DFT results

At3 Cr1 (R-3) by HSE06+D3 -> calculated Eg 1.02 eV
Ta4C2N (R-3m) by r²SCAN -> volumetric mass density 14.80 g/cc, E_compound − E_competing phases 79 meV per atom, crystal binding energy relative to isolated atoms 8.22 eV per atom, density of states at the Fermi energy 0.29 per eV per atom
Bi1 Ca1 Rb1 (P4/nmm) by DD-r2SCANH with spin-orbit coupling -> difference between the lowest direct and fundamental band gaps (E_dir − Eg) in DD-r2SCANH 0.05 eV
Cr1 O3 Sr2 (Immm) by r2SCAN+U -> volumetric mass density 5.13 g/cc
As1 Pt1 Sb1 (P2₁3) by GGA-PBE -> average volume per atom 20.9 Å³ per atom
Cs2NaTlBr6 (Fm-3m) by r2SCAN+rVV10 -> average volume per atom 34.7 Å³ per atom
B2 K3 O12 Ta3 (P-62m) by HSE06 -> calculated Eg 4.24 eV [measured: band gap 4.0 eV (powder, polymerisable complex gel synthesis)]
Cs1 F6 Ge1 Li1 (Imma) by r²SCAN -> B0 33 GPa
Co1 Ge1 Rh1 (Cmcm) by GGA-PBEsol -> average volume per atom 12.7 Å³ per atom
Na2 Si1 Te4 Zn1 (Pc) by HSEsol -> average volume per atom 32.2 Å³ per atom
Li3 Mn2 Ni1 P3 (P4/nmm) by r²SCAN -> maximum on-site magnetic moment 3.64 μB, saturation magnetisation μ_0M_s 0.00 T, magnitude of the spin polarization at the Fermi level 0.0 %, energy by which FM order is favored over the best competing order -540 meV per magnetic atom
CaCu5-type LaCu₅ (P6/mmm), element: H by r²SCAN -> mean binding energy of hydrogen in the interstices 0.18 eV per atom, ΔV/V0 on H insertion 8.3 %, hydrogen uptake in atoms per formula unit 3, energy of the H-filled structure relative to competing phases 150 meV per atom, absolute value of the volume change per inserted hydrogen atom 2.6 Å3
S8I (P-1) by r2SCAN+rVV10 -> net magnetic moment μ 0.00 μB/atom
thortveitite-type manganese pyrovanadate by r²SCAN -> enthalpy of formation -2.42 eV per atom
Gd1 Pt1 Si1 (Pnma) by r²SCAN -> volumetric mass density 11.07 g/cc, E_compound − E_competing phases 19 meV per atom, crystal binding energy relative to isolated atoms 6.00 eV per atom, density of states at the Fermi energy 0.45 per eV per atom
PdSn4 (Ccce), compare: mixture by RPBE -> RPBE equilibrium volume 25.66 Å³ per atom, E_form (GGA-RPBE) -0.194 eV per atom [measured: volume 23.55 Å³/atom (diffraction), formation enthalpy -135 kJ/mol]